First-principles data

Crystal; Space group; System; Theory; Remark; Result; experiment
V2Ti2LiO6; C2/m; element: Li; DFT (r2SCAN); -; V_avg for Li intercalation 1.01 V; -
Mo2FeCsO8; P-3; -; r2SCAN+U; -; "ρ 3.83 g/cc; energy relative to competing phases -16 meV atom⁻¹"; -
NaLiB2F8; F-43m; -; DFT (PBE); -; "ρ 2.35 g/cc; energy relative to competing phases 80 meV atom⁻¹; cohesive energy (E_coh) 4.92 eV/atom"; -
SrO4; I4/mcm; -; DFT (r2SCAN); -; "max. atomic moment 0.29 μ_B; magnetic polarization J 0.00 T; energy of the lowest non-ferromagnetic order relative to the ferromagnetic state -11 meV per magnetic atom"; -
HfCuCsTe2Se; Cmcm; -; DFT (r2SCAN); -; magnetic moment 0.00 Bohr magnetons per atom; -
SrSiN2; P21/c; -; DFT (r2SCAN); -; "ρ 4.33 g/cc; energy relative to competing phases -90 meV atom⁻¹; cohesive energy (E_coh) 5.40 eV/atom"; -
MnCs3F7; P4/mbm; -; DFT (r2SCAN); the magnetic order is undecided; magnetic moment 0.27 Bohr magnetons per atom; -
AlLiS2; P212121; -; mBJ; -; theoretical Eg (mBJ) 4.81 eV; -
SrZrSiO5; C2/c; -; DFT (r2SCAN); -; "ρ 4.41 g/cc; energy relative to competing phases 18 meV atom⁻¹; cohesive energy (E_coh) 6.72 eV/atom"; -
MnLi2Se2; P-42m; -; r2SCAN+rVV10; -; "max. atomic moment 4.20 μ_B; magnetic polarization J 0.00 T; energy of the lowest non-ferromagnetic order relative to the ferromagnetic state -111.1 meV per magnetic atom"; -
RuLaBa2O6; R-3; -; DFT (r2SCAN); -; "max. atomic moment 1.61 μ_B; magnetic polarization J 0.00 T; energy of the lowest non-ferromagnetic order relative to the ferromagnetic state -33 meV per magnetic atom"; RuLaBa2O6 (P-1): ordered moment = 1.96 μB (powder, for Ru, neutron diffraction)
BeIrNb; Pnma; -; DFT (r2SCAN); -; theoretical Eg 0.00 eV; -
Sn3Zr5Li; P63/mcm; -; DFT (r2SCAN); -; "ρ 7.02 g/cc; energy relative to competing phases 56 meV atom⁻¹; cohesive energy (E_coh) 4.94 eV/atom; DOS at EF 0.44 per eV per atom"; -
Mg(OH)2·H2O; C2; -; vdW-DF-cx; -; volume per atom 8.0 Å³/atom; -
GeHCl3; Pnma; -; r2SCAN+rVV10; -; enthalpy of formation -0.87 eV/atom; -
Bi2FeOs3O14; C2/m; -; DFT (r2SCAN); -; enthalpy of formation -1.09 eV/atom; -
W2HfN4; Pnnm; -; DFT (r2SCAN); -; bulk modulus B0 280 GPa; -
Be2Co2Zr; I4/mmm; -; DFT (r2SCAN); -; volume per atom 11.9 Å³/atom; -
Al8Mn4Lu; I4/mmm; -; DFT (r2SCAN); -; volume per atom 15.2 Å³/atom; -
AcAlI; P-3m1; -; rev-vdW-DF2; -; volume per atom 35.6 Å³/atom; -
plumboselite (Pb3O5Se); -; -; r2SCAN+rVV10; -; "ρ 8.02 g/cc; energy relative to competing phases 23 meV atom⁻¹; cohesive energy (E_coh) 4.12 eV/atom"; density = 7.952 g/cm³ (plumboselite, orthorhombic, X-ray density)
NaCs2P7; P1; -; HSEsol; -; magnetic moment 0.00 Bohr magnetons per atom; -
Y3AsTe2Cl2; Cmmm; -; DFT (r2SCAN); -; enthalpy of formation -2.00 eV/atom; -
FeLaRb8; Cmcm; -; DFT (r2SCAN); -; volume per atom 74.5 Å³/atom; -